First-principles data

According to PBEsol, PtNiSi2 in P2_1 has a DOS within ~0.4 eV of EF of 0.278 states/eV per atom.
According to PBE, NbV3O8 in P2/m has a DOS within ~0.4 eV of EF of 0.478 states/eV per atom and an electron spin polarization in an energy window around EF of 92.20 %.
According to PBEsol, rutile chromium dioxide (+1% strain applied along the [001] axis) has an avg. transverse strain εT of -0.325 %.
According to PET-OMAD-S+D3(BJ) (machine-learned potential), MgZnW2O8 in P2 has a bulk modulus of 155 GPa.
At the WC level, Pt3Zn3Sb2 in Pmm2 shows a DOS within ~0.2 eV of EF of 0.391 states/eV per atom.
At the PBEsol level, GeSi4C5 in I-4 (-3% strain along the [110] axis, no transverse cell relaxation) (remark: doubtful) shows an E_strain of 14.89 meV/atom.
At the PBE level, layered double perovskite BaLaCo2O6 (sheared by +4.5% between the [001] and [110] axes) (remark: doubtful) shows a magnetic moment per atom of 0.44 μB/atom. Measurements on unstrained Ba0.5La0.5CoO3 (P4/mmm) find a saturation moment per atom of 0.3 μB (5 K, SQUID magnetometry).
According to PBEsol, CeLaCo2Si2 in P4mm has a magnetic moment per atom of 0.24 μB/atom.
At the LDA level, CuCl in F-43m (on the lattice of CuBr) shows a harmonic mean of the directional hole effective masses of 0.867 mₑ, a G_VRH of 14.38 GPa, a polycrystalline Young's modulus (Hill) of 37.88 GPa, a C11 of 44.66 GPa and a C12 of 29.39 GPa. As measured, unstrained CuCl (F-43m) has a hole mass of 1.8 m_e (from exciton reduced and total masses, exciton spectroscopy) and a Young's modulus of 24.8 GPa. As measured, unstrained CuCl (cubic, F-43m) has a C12 of 36.3 GPa (single crystal, 298 K). As measured, unstrained CuCl (sphalerite, F-43m) has a C11 of 47 GPa (300 K). As measured, unstrained CuCl (zincblende, F-43m) has a shear modulus of 8.78 GPa (Hill average from single-crystal stiffnesses, ultrasonic pulse).
At the rigid-ion Morse (force field) level, MgScAlO4 in R3m (+0.8% strain applied along the [11-20] axis) shows an E_strain of 0.389 meV/atom and an applied uniaxial stress (σ > 0 for tension) of 1.408 GPa.
At the PBE level, ZrHf2TiSi4 in Pmm2 shows a volume per atom of 17.2 Å³ per atom.
According to SevenNet-l3i5 (machine-learned potential), Hf2Ti2CN3 in R-3m has a lowest q = 0 optical phonon frequency ν_opt (minus sign if imaginary) of 98.10 cm-1.
According to LDA, wurtzite GaN in P63mc (remark: without LO-TO splitting) has a highest Γ-point phonon frequency of 720 cm-1. In the lab, it shows a highest zone-centre phonon of 692 cm⁻¹ (300 K, inelastic x-ray scattering).
According to PBE+D3(BJ), K5LiS3 in P-62m (remark: doubtful: it includes the strain energy of another functional's geometry) has a formation enthalpy of -1.11 eV per atom.
According to PBE, strontium fluoride in Pnma has a theoretical lowest direct band-gap energy E_dir of 6.967 eV.
At the PBEsol level, Ga3AlO6 in Cm (-2% strain applied along the [010] axis) shows a volume per atom of 10.1 Å³ per atom.